Relaxed structures from a DFT study of interstitial Ni in AlN (P63mc)

They can include metastable forms, forms that only their symmetry keeps from distorting, and reference structures, such as a clean host or a free molecule. Many lattices were held, and may come from another functional.

A supercell with the defect (36 Al, 36 N and 1 Ni atoms, charge +1, net moment 1 μB), relaxed in r2SCAN:
73
Lattice="9.3154 0 0 4.6577 8.0673 0 0 0 9.952" pbc="T T T"
Al 3.106 1.795 0.006
Al 4.645 4.501 0.006
Al 10.882 4.501 0.006
Al 6.214 7.165 0.007
Al 9.312 7.165 0.007
Al 12.421 7.186 0.023
Ni 7.763 2.605 1.208
N 3.103 1.785 1.902
N 6.13 1.771 1.908
N 9.392 1.77 1.907
N 4.638 4.492 1.905
N 7.761 4.461 1.905
N 10.884 4.492 1.905
N 6.216 7.153 1.904
N 9.306 7.153 1.904
N 12.418 7.156 1.917
Al 1.585 0.872 2.508
Al 4.626 0.872 2.508
Al 3.105 3.58 2.495
Al 4.658 6.275 2.504
Al 7.763 6.261 2.498
Al 10.868 6.275 2.504
Al 7.763 0.811 2.589
Al 6.122 3.611 2.569
Al 9.404 3.611 2.569
N 1.559 0.89 4.4
N 4.657 0.89 4.399
N 7.766 0.896 4.439
N 3.108 3.587 4.389
N 6.202 3.586 4.429
N 9.329 3.586 4.429
N 4.655 6.278 4.399
N 7.766 6.263 4.388
N 10.876 6.278 4.399
Al 3.106 1.796 4.979
Al 6.198 1.786 5.004
Al 9.329 1.785 5.004
Al 4.641 4.491 5.001
Al 7.763 4.481 4.996
Al 10.886 4.491 5.001
Al 6.211 7.161 4.98
Al 9.316 7.161 4.98
Al 12.421 7.161 5.016
N 3.103 1.801 6.866
N 6.201 1.791 6.901
N 9.321 1.791 6.901
N 4.643 4.493 6.886
N 7.761 4.481 6.888
N 10.878 4.493 6.886
N 6.207 7.162 6.87
N 9.315 7.162 6.87
N 12.418 7.184 6.909
Al 1.573 0.885 7.437
Al 4.637 0.885 7.437
Al 6.197 3.598 7.446
Al 9.329 3.598 7.446
Al 7.763 6.284 7.448
Al 7.763 0.912 7.478
Al 3.105 3.588 7.476
Al 4.657 6.283 7.48
Al 10.868 6.283 7.48
N 1.605 0.869 9.33
N 4.611 0.869 9.33
N 6.186 3.608 9.34
N 9.345 3.608 9.34
N 7.765 6.3 9.345
N 7.765 0.943 9.414
N 3.108 3.587 9.376
N 4.655 6.295 9.379
N 10.876 6.295 9.379
Al 6.091 1.779 9.855
Al 9.436 1.778 9.856
Al 7.763 4.538 9.86

A supercell with the defect (96 Al, 96 N and 1 Ni atoms, charge +1, net moment 1 μB), relaxed in r2SCAN:
193
Lattice="12.4205 0 0 6.2102 10.7565 0 0 0 14.928" pbc="T T T"
Al 3.132 1.793 0.004
Al 6.184 1.794 0.003
Al 4.657 4.489 0.004
Al 7.742 4.499 0.001
Al 13.992 4.498 0.002
Al 6.206 7.181 0.006
Al 9.309 7.178 0.003
Al 12.427 7.178 0.003
Al 15.529 7.18 0.006
Al 7.777 9.845 0.006
Al 13.959 9.846 0.006
Al 10.868 9.856 0.003
Al 17.078 9.866 0.022
Ni 10.869 2.605 1.2
N 3.12 1.79 1.903
N 6.196 1.79 1.902
N 9.234 1.775 1.905
N 12.504 1.771 1.905
N 4.657 4.486 1.904
N 7.736 4.494 1.903
N 10.867 4.467 1.901
N 13.999 4.493 1.904
N 6.208 7.173 1.905
N 9.318 7.157 1.903
N 12.417 7.157 1.903
N 15.526 7.173 1.905
N 7.772 9.849 1.905
N 17.078 9.838 1.918
N 10.868 9.852 1.904
N 13.964 9.85 1.905
Al 1.597 0.875 2.509
Al 4.659 0.886 2.5
Al 7.721 0.876 2.508
Al 3.123 3.582 2.499
Al 6.193 3.583 2.499
Al 4.658 6.277 2.498
Al 7.754 6.284 2.5
Al 10.868 6.271 2.499
Al 13.982 6.283 2.5
Al 6.221 8.954 2.504
Al 9.323 8.952 2.498
Al 12.414 8.952 2.498
Al 15.516 8.954 2.504
Al 10.869 0.807 2.584
Al 9.224 3.615 2.566
Al 12.512 3.614 2.567
N 1.56 0.89 4.402
N 4.659 0.891 4.397
N 7.758 0.891 4.401
N 10.869 0.891 4.434
N 3.107 3.582 4.397
N 6.21 3.583 4.396
N 9.307 3.584 4.425
N 12.43 3.584 4.425
N 4.658 6.275 4.395
N 7.762 6.272 4.397
N 10.869 6.262 4.391
N 13.975 6.272 4.397
N 6.212 8.964 4.4
N 9.317 8.956 4.394
N 12.42 8.956 4.394
N 15.526 8.964 4.4
Al 3.111 1.79 4.993
Al 6.206 1.79 4.993
Al 9.303 1.785 5.009
Al 12.434 1.784 5.009
Al 4.658 4.483 4.988
Al 7.748 4.487 5.009
Al 10.868 4.48 5.006
Al 13.989 4.487 5.009
Al 6.209 7.169 4.991
Al 9.316 7.165 4.988
Al 12.421 7.165 4.988
Al 15.527 7.169 4.99
Al 17.078 9.841 5.013
Al 7.767 9.852 4.994
Al 10.868 9.854 4.987
Al 13.969 9.853 4.994
N 3.105 1.792 6.888
N 6.21 1.792 6.887
N 9.313 1.79 6.898
N 12.422 1.79 6.898
N 4.657 4.483 6.883
N 7.76 4.482 6.896
N 10.868 4.478 6.896
N 13.975 4.482 6.896
N 6.209 7.171 6.886
N 9.316 7.167 6.883
N 12.419 7.167 6.883
N 15.526 7.171 6.886
N 7.763 9.857 6.889
N 10.868 9.857 6.881
N 13.973 9.858 6.889
N 17.078 9.858 6.899
Al 1.557 0.893 7.481
Al 4.658 0.892 7.472
Al 7.759 0.893 7.481
Al 10.868 0.895 7.486
Al 3.11 3.585 7.477
Al 6.205 3.585 7.477
Al 9.313 3.585 7.485
Al 12.424 3.585 7.485
Al 4.658 6.275 7.477
Al 7.761 6.278 7.477
Al 10.868 6.275 7.478
Al 13.975 6.278 7.477
Al 6.211 8.962 7.482
Al 9.318 8.961 7.472
Al 12.419 8.961 7.472
Al 15.525 8.961 7.482
N 1.555 0.897 9.379
N 4.658 0.894 9.366
N 7.762 0.897 9.379
N 10.868 0.901 9.384
N 3.109 3.588 9.37
N 6.207 3.588 9.37
N 9.314 3.587 9.383
N 12.423 3.587 9.383
N 4.658 6.278 9.374
N 7.76 6.28 9.371
N 10.868 6.277 9.374
N 13.977 6.28 9.371
N 6.208 8.967 9.378
N 9.317 8.964 9.367
N 12.42 8.964 9.367
N 15.529 8.967 9.378
Al 3.112 1.796 9.951
Al 6.204 1.796 9.951
Al 9.312 1.792 9.963
Al 12.424 1.792 9.963
Al 4.658 4.487 9.961
Al 7.754 4.488 9.953
Al 10.868 4.486 9.956
Al 13.981 4.488 9.953
Al 6.208 7.174 9.963
Al 9.312 7.174 9.954
Al 12.424 7.174 9.954
Al 15.528 7.174 9.963
Al 7.765 9.855 9.955
Al 10.868 9.859 9.955
Al 13.971 9.855 9.955
Al 17.078 9.863 9.968
N 3.114 1.799 11.846
N 6.2 1.8 11.846
N 7.75 4.492 11.848
N 13.984 4.491 11.85
N 9.307 1.793 11.872
N 12.428 1.793 11.872
N 4.657 4.489 11.859
N 10.867 4.488 11.86
N 6.206 7.18 11.862
N 9.31 7.174 11.851
N 12.425 7.174 11.851
N 15.528 7.179 11.862
N 7.765 9.853 11.85
N 10.868 9.859 11.855
N 13.97 9.853 11.85
N 17.078 9.876 11.875
Al 1.579 0.885 12.409
Al 4.658 0.896 12.437
Al 7.737 0.886 12.41
Al 10.868 0.911 12.447
Al 3.11 3.589 12.441
Al 6.205 3.589 12.44
Al 9.301 3.6 12.412
Al 12.434 3.599 12.414
Al 4.658 6.281 12.447
Al 7.758 6.282 12.441
Al 10.868 6.294 12.418
Al 13.978 6.282 12.442
Al 6.211 8.97 12.449
Al 9.317 8.963 12.441
Al 12.419 8.963 12.441
Al 15.525 8.97 12.449
N 1.617 0.866 14.306
N 4.658 0.889 14.336
N 7.701 0.867 14.306
N 3.11 3.585 14.344
N 6.205 3.585 14.343
N 9.287 3.607 14.311
N 12.447 3.604 14.314
N 4.658 6.282 14.348
N 7.758 6.286 14.343
N 10.868 6.311 14.319
N 13.978 6.285 14.344
N 9.32 8.959 14.341
N 12.417 8.959 14.341
N 10.868 0.938 14.389
N 6.209 8.98 14.351
N 15.528 8.98 14.351
Al 9.189 1.776 14.829
Al 12.548 1.773 14.829
Al 10.866 4.546 14.83

A supercell with the defect (36 Al, 36 N and 1 Ni atoms, charge +1, net moment 1 μB), relaxed in HSE06 with r2SCAN's correction to the forces for the k-mesh:
73
Lattice="9.3133 0 0 4.6567 8.0656 0 0 0 9.9491" pbc="T T T"
Al 3.104 1.794 0.007
Al 4.645 4.5 0.008
Al 10.881 4.501 0.007
Al 6.213 7.163 0.008
Al 9.31 7.162 0.008
Al 12.419 7.188 0.024
Ni 7.759 2.607 1.141
N 3.101 1.783 1.902
N 6.132 1.768 1.914
N 9.382 1.772 1.913
N 4.638 4.489 1.907
N 7.759 4.455 1.907
N 10.88 4.49 1.906
N 9.303 7.15 1.905
N 6.214 7.15 1.905
N 12.416 7.157 1.917
Al 1.581 0.872 2.509
Al 4.625 0.87 2.51
Al 3.104 3.579 2.496
Al 4.656 6.273 2.505
Al 7.761 6.256 2.497
Al 10.866 6.273 2.504
Al 7.76 0.818 2.582
Al 6.125 3.605 2.567
Al 9.397 3.607 2.566
N 1.558 0.89 4.4
N 4.656 0.89 4.401
N 7.763 0.898 4.435
N 3.108 3.587 4.389
N 6.201 3.585 4.429
N 9.327 3.586 4.428
N 4.654 6.277 4.398
N 7.764 6.261 4.387
N 10.874 6.277 4.398
Al 3.104 1.796 4.977
Al 6.197 1.785 5.003
Al 9.326 1.786 5.003
Al 4.641 4.49 5
Al 7.762 4.48 4.995
Al 10.883 4.49 5
Al 6.209 7.159 4.978
Al 9.314 7.158 4.978
Al 12.418 7.162 5.014
N 3.102 1.802 6.864
N 6.199 1.79 6.902
N 9.319 1.791 6.901
N 4.644 4.491 6.887
N 7.759 4.48 6.889
N 10.876 4.492 6.885
N 6.205 7.16 6.867
N 9.313 7.16 6.867
N 12.416 7.184 6.908
Al 1.574 0.884 7.432
Al 4.635 0.884 7.431
Al 6.197 3.596 7.448
Al 9.328 3.597 7.446
Al 7.761 6.284 7.443
Al 7.762 0.914 7.48
Al 3.105 3.587 7.474
Al 4.656 6.282 7.478
Al 10.867 6.282 7.478
N 1.609 0.866 9.326
N 4.604 0.865 9.325
N 6.19 3.604 9.347
N 9.344 3.607 9.342
N 7.764 6.304 9.34
N 7.764 0.95 9.418
N 3.109 3.586 9.374
N 4.655 6.294 9.377
N 10.874 6.296 9.377
Al 6.076 1.769 9.853
Al 9.446 1.774 9.853
Al 7.765 4.551 9.856

A supercell with the defect (36 Al, 36 N and 1 Ni atoms, charge +1, net moment 1 μB), relaxed in PBEsol with r2SCAN's correction to the forces for the k-mesh:
73
Lattice="9.3391 0 0 4.6695 8.0879 0 0 0 9.9644" pbc="T T T"
Al 3.119 1.796 0.002
Al 4.652 4.491 0.001
Al 10.886 4.485 0.015
Al 6.224 7.188 0.001
Al 9.342 7.194 0.002
Al 12.445 7.168 -0.001
Ni 7.843 2.736 1.299
N 9.384 1.742 1.901
N 3.122 1.796 1.906
N 6.231 1.796 1.908
N 4.645 4.5 1.905
N 10.908 4.498 1.915
N 7.754 4.568 1.9
N 6.225 7.189 1.902
N 9.344 7.197 1.906
N 12.448 7.16 1.903
Al 1.586 0.881 2.506
Al 4.674 0.9 2.5
Al 3.112 3.592 2.505
Al 4.673 6.291 2.495
Al 7.783 6.329 2.507
Al 10.894 6.29 2.503
Al 7.797 0.795 2.577
Al 9.425 3.646 2.601
Al 6.146 3.658 2.58
N 1.565 0.902 4.401
N 4.681 0.905 4.393
N 7.791 0.889 4.439
N 3.112 3.599 4.403
N 6.223 3.606 4.44
N 4.672 6.291 4.393
N 7.789 6.298 4.403
N 10.899 6.287 4.402
N 9.346 3.599 4.452
Al 3.12 1.801 4.984
Al 6.224 1.795 5.001
Al 9.351 1.788 5.009
Al 4.652 4.503 5.009
Al 7.781 4.508 5.01
Al 10.908 4.5 5.024
Al 6.222 7.187 4.982
Al 9.347 7.192 4.985
Al 12.453 7.166 5.008
N 3.114 1.797 6.879
N 6.221 1.791 6.895
N 9.339 1.787 6.907
N 4.651 4.492 6.897
N 7.776 4.496 6.908
N 10.884 4.483 6.917
N 6.214 7.181 6.874
N 9.343 7.186 6.879
N 12.445 7.165 6.894
Al 1.574 0.886 7.449
Al 7.781 6.311 7.447
Al 4.661 0.892 7.458
Al 7.778 0.877 7.451
Al 3.107 3.588 7.489
Al 6.21 3.596 7.454
Al 9.328 3.586 7.479
Al 4.668 6.287 7.485
Al 10.889 6.285 7.489
N 1.602 0.876 9.345
N 7.783 0.862 9.346
N 7.786 6.345 9.343
N 4.654 0.889 9.359
N 3.101 3.591 9.39
N 6.203 3.605 9.353
N 9.315 3.58 9.411
N 4.674 6.289 9.386
N 10.886 6.279 9.39
Al 9.396 1.716 9.869
Al 6.19 1.768 9.875
Al 7.745 4.588 9.869
